{"formula": "monoclinic Cu2GeS3", "sg": "Cc", "xc": "B3LYP", "calculated VBM–CBM gap [eV]": 1.19, "measured": "band gap 1.59 eV (exciton photoluminescence)"}
{"formula": "B2 RuSi", "case": "(110) surface plane, 6.1 Å thick film", "xc": "PBE", "density of electronic states g(E) within roughly 0.2 eV on either side of the Fermi level [states/eV per atom]": 0.521}
{"formula": "TiAl2", "sg": "Cmmm", "xc": "PBEsol", "cell parameter a [Å]": 3.901, "lattice parameter b [Å]": 12.06, "unit cell dimension c [Å]": 3.973, "measured": "a = 3.959, b = 12.094 Å (diffraction, on the paper's own axes)"}
{"formula": "Ga4As3N", "sg": "#215", "case": "substitutional P on the As site (PAs), 1 of 12 replaced", "xc": "PBEsol", "substitution energy E_sub [eV]": -0.26}
{"formula": "W6CoIr", "sg": "#200", "xc": "PET-OMat-S (machine-learned potential)", "V/N [Å3/atom]": 15.4}
{"formula": "Co4SiGe", "sg": "#11", "case": "(010) surface plane, 5.6 Å thick film", "xc": "SevenNet-l3i5 (machine-learned potential)", "specific surface energy [J m⁻²]": 2.01}
{"formula": "wurtzite MgO", "sg": "P63mc", "case": "(11-20) surface, 9.9 Å film", "xc": "r²SCAN+D4", "specific surface energy [J m⁻²]": 1.63, "measured": "MgO (Fm-3m): surface energy 1.2 J/m² (298 K)"}
{"formula": "ε-In2S3", "case": "(0001) surface plane, 11.7 Å thick film", "xc": "HSE06@PBE", "electron affinity [eV]": 5.70}
{"formula": "Ru", "case": "thin film exposing the (10-10) face, around 12 angstroms thick, outermost ruthenium swapped out for iron", "xc": "r²SCAN", "net spin moment [μB per atom]": 0.56}
{"formula": "HfTiVN3", "sg": "#156", "case": "neutral Ti monovacancy (v_Ti), relative to the pure elements, supercell of 24 atoms", "xc": "r²SCAN", "E_f [eV]": 2.64}
{"formula": "ZrSnS4", "sg": "#10", "xc": "PBE+D3(BJ)", "remark": "doubtful", "Voigt–Reuss–Hill shear modulus [GPa]": 20.51, "VRH Young's modulus [GPa]": 51.58, "Poisson's ratio (Voigt–Reuss–Hill average)": 0.258}
{"formula": "AlGaSeS", "case": "atomically thin sheet", "xc": "r²SCAN", "average in-plane Young's modulus of the sheet [N/m]": 80.65}